DFT results

TaSbO₅ (No. 10) by HSE06@PBE -> computed minimum direct band gap 2.853 eV
GeSi₂O₆ (No. 5), ε_[100] = -1.2%, uniaxial by rigid-ion Morse (force field) -> cell volume per atom 14 Å³ per atom
ordered Mg₀.₅Zn₀.₅O (No. 166), under biaxial strain of +2.4% in the (0001) plane by DFT-PBEsol -> total energy per atom referenced to zero strain 11.33 meV per atom, mean in-plane stress (negative in compression) 7.934 GPa
ordered ZnS₀.₂₅Se₀.₂₅Te₀.₅ (No. 156) by DFT-r2SCAN -> enthalpy of formation -0.7 eV per atom
ZrSSe (C2/m), +0.75% uniaxial strain along [010] by GFN1-xTB (tight binding) (remark: doubtful: it relaxed to a cell whose proportions differ from the given one's by over 8%; without LO-TO splitting) -> highest-frequency Γ mode without LO–TO splitting 273 cm⁻¹
CrPS₄ (No. 12), ferromagnetically ordered by optB88-vdW -> magnetic moment 0.5 Bohr magnetons per atom
ordered Ge₀.₆Si₀.₄ (No. 160), under biaxial strain of -2.4% in the (0001) plane by GFN1-xTB (tight binding) -> total energy per atom referenced to zero strain 13.96 meV per atom, mean in-plane stress (negative in compression) -4.084 GPa
beta-AgBiSe₂ by MACE-MPA-0 (machine-learned potential) -> cell volume per atom 25 Å³ per atom [measured: volume = 24.77 Å³/atom (diffraction)]
VNi₅Co₄ (No. 123) by DFT-PBEsol -> mass per unit volume 8.950 g/cc, mean NN distance 2.416 angstrom, unit-cell edge length a 2.943 angstrom, cell parameter along the c axis 12.43 angstrom, mean distance between the Ni site and its first-shell neighbors 2.509 angstrom
Li₂PbSn (No. 123), ε_[110] = -3%, uniaxial by DFT-PBE (remark: without LO-TO splitting) -> highest-frequency Γ mode without LO–TO splitting 284 cm⁻¹
In₂AlP₃ (No. 164) by DFT-PBEsol -> frequency of the lowest Γ-point optical mode (negative values denote imaginary frequencies) 81.00 cm⁻¹
LaAlTa₂S₈ (No. 5) by DFT-r2SCAN -> cell volume per atom 23 Å³ per atom
Ti₃NbSi₈ (No. 38) by DFT-PBE (remark: doubtful: it includes the strain energy of another functional's geometry) -> enthalpy of formation -0.5 eV per atom
SrLa₄HgSe₈ (No. 82) by HSE03 -> computed VBM–CBM gap 1.0 eV
Si₂N₂O (No. 36), (100) biaxial strain, ε∥ = +2%, ε⊥ = 0 by DFT-PBEsol -> total energy per atom referenced to zero strain 9.136 meV per atom, mean in-plane stress (negative in compression) 6.420 GPa
ReAu₂Cl₆ (No. 148) by HSE06@PBE (remark: not the ground state) -> computed VBM–CBM gap 1.8 eV
ordered SnGe₀.₅Si₁.₅N₄ (No. 6) by DFT (LDA) -> computed VBM–CBM gap 2.1 eV
AuCuIn (No. 216) by PET-OMAD-S (machine-learned potential) -> cell volume per atom 20 Å³ per atom
WSSe (No. 8), under biaxial strain of -1.6% in the (100) plane by PBE+D3(BJ) -> computed minimum direct band gap 1.137 eV [measured: WSSe (alloy, P63/mmc): optical gap = 1.77 eV (1 layer, micro-photoluminescence peak)]
high quartz (SiO₂), under +4.5% shear between [112̄0] and [11̄00] by Tersoff (force field) -> total energy per atom referenced to zero strain 3.281 meV per atom, τ 1.635 GPa
NaCuSe (No. 129), ε_[110] = +2%, uniaxial by DFT-PBEsol -> total energy per atom referenced to zero strain 0.860 meV per atom, longitudinal stress in uniaxial tension (+) or compression (−) 0.779 GPa
CdHgPBr (No. 25), ε_[010] = +0.5%, uniaxial by MACE-MPA-0 (machine-learned potential) -> frequency of the lowest Γ-point optical mode (negative values denote imaginary frequencies) 47.00 cm⁻¹
Li₂CoSi₂O₆ (No. 15) by DFT-r2SCAN -> highest spin moment of any atom 2.670 Bohr magnetons
ordered Sn₀.₂Si₀.₈C (No. 156) by DFT (LDA) -> cell volume per atom 11 Å³ per atom
TiPtSi (F-43m), -0.5% uniaxial strain along [001] by DFT-PBE -> low-frequency dielectric constant 23
PbZnSe₂ (No. 166) by DFT (LDA) -> enthalpy of formation -0.4 eV per atom
ordered Ta₀.₅Nb₀.₅W (No. 10), (001) biaxial strain, ε∥ = +2%, ε⊥ = 0 by DFT-PBE -> mean density of states in a window of roughly ±0.2 eV centred on EF 0.734 states/eV per atom
Pb₂SnTiO₆ (No. 123) by r2SCAN+rVV10 -> enthalpy of formation -2.2 eV per atom
ordered Hf₀.₇₅Zr₀.₂₅O₂ (No. 111), (001) biaxial strain, ε∥ = +1%, ε⊥ = 0 by DFT-PBEsol -> computed VBM–CBM gap 4.2 eV
BaCdW₂O₈ (No. 82) by DFT-PBEsol -> cell volume per atom 14 Å³ per atom
HgO (No. 154) by PBE+D3(BJ) -> low-frequency dielectric constant 12 [measured: HgO (yellow, Pnma): static permittivity = 9.4 (298 K, at 100 kHz)]
TiCoZn2 (Fm-3m) by DFT-r2SCAN -> cell volume per atom 13 Å³ per atom